Calculated properties

1. Ga6PAs5 [No. 156], Si incorporated on the As sublattice (Si_As) (site 1 of 5), 5% Si: HSE06 calculated largest spacing between adjacent energy levels near the Fermi level 1.236 eV, calculated energy separation between the highest filled and lowest empty states 0.000 eV
2. trigonal Se [P3121], P substituting for Se, 1 in 27: PBE (remark: doubtful) energy of substitution 0.52 eV
3. lithium scandium bismuth sulfide Li2ScBiS4 [No. 12], (0 1 0) surface, 7.6 Å film: PBEsol mean nearest-neighbour distance 2.425 Å, extent of the slab's atomic coordinates along the surface normal 5.881 Å, closest atom–atom distance 2.367 Å
4. magnesium zinc sulfide MgZn4S5 [No. 82]: PBEsol directional harmonic mean hole mass ⟨1/mh*⟩⁻¹ 0.409 mₑ
5. triiron silicide (Fe3Si) [No. 225], (1 1 0) surface, 3.9 Å film: LDA calculated Eg 0.00 eV; vs experiment: bulk Fe3Si (Fm-3m): band gap 0 eV (metallic, no gap)
6. Ti2TaNbSi8 [C222]: PBE DOS near EF (about ±0.4 eV) 0.278 states/eV per atom
7. BaCdSbF [No. 129], (1 0 0) surface, 9.1 Å film: HSE06@PBE ionisation energy 3.41 eV
8. potassium thioantimonate (K3SbS4) [No. 217]: PBE+D4 mean atomic volume 28.7 Å^3/atom; vs experiment: K3SbS4 (Cmc21): volume 29.12 Å³/atom (diffraction)
9. lithium thiogallate (LiGaS2) [No. 160], (11-20) surface, 7.2 Å film: PBE ionisation energy 6.42 eV
10. germanium-IV, (1 1 0) surface, 7.5 Å film, hydrogen-capped: PBE electron affinity 4.00 eV
11. chalcopyrite copper gallium diselenide, neutral missing Cu atom (v_Cu), 32-atom cell: PBEsol average nearest-neighbor outward relaxation at the defect site -0.131 Å, largest atomic shift in the host crystal 0.136 Å
12. arsenolamprite (arsenic), freestanding sheet, 3 layers: rev-vdW-DF2 (remark: doubtful) work function 4.50 eV; vs experiment: As (R-3m): work function 3.75 eV (polycrystal, not well substantiated, photoelectric)
13. scandium indium nitride ScInN2, film with its surfaces parallel to the (110) planes, about 9 Å thick ({100} on the underlying cubic axes): PBE ionisation energy 3.76 eV
14. quartz-type germanium dioxide, (0001) surface, 5.7 Å film: HSE06@PBE ionisation energy 9.52 eV
15. α-cristobalite-like carbon dioxide [No. 92], (0 0 1) surface, 12.7 Å film: HSE06 electron affinity 2.85 eV
16. Zn2PI [No. 160]: revPBE+D3(BJ) calculated Eg 0.95 eV
17. tantalum niobium molybdenum carbide Ta4NbMo3C6 [No. 6]: PET-OMat-S (machine-learned potential) heat of formation -0.41 eV atom⁻¹
18. rock-salt zirconium carbide [No. 225], (0 0 1) surface, 14.0 Å film: SevenNet-0 (machine-learned potential) surface energy σ 1.68 J m-2; vs experiment: ZrC (Fm-3m): mean surface energy 0.9 J/m²
19. Ta3Ge2Si4 [C222], (001) surface, 20.0 Å film: PBE surface energy σ 2.34 J m-2
20. SrPtSb [P-6m2]: PBEsol DOS near EF (about ±0.4 eV) 0.487 states/eV per atom, largest normal-mode wavenumber at the simulation cell's Brillouin-zone center 198.9 1/cm
21. 2H-silver, (10-10) surface, 4.9 Å film: PBE (remark: doubtful: it includes the strain energy of another functional's geometry) surface energy σ 0.72 J m-2; vs experiment: Ag (Fm-3m): mean surface energy 1.13 J/m² (solid-vapor interface)
22. Si3Ge [No. 115]: PBE largest normal-mode wavenumber at the simulation cell's Brillouin-zone center 477.3 1/cm, alloy formation energy referenced to the Fd-3m phases of germanium and silicon 14.00 meV per atom
23. titanium niobium nitride TiNbN2 [No. 187]: PBE mean atomic volume 10.2 Å^3/atom
24. aluminum sulfide (Al2S3) [No. 167], (0001) surface, 10.9 Å film: r2SCAN electron affinity 5.58 eV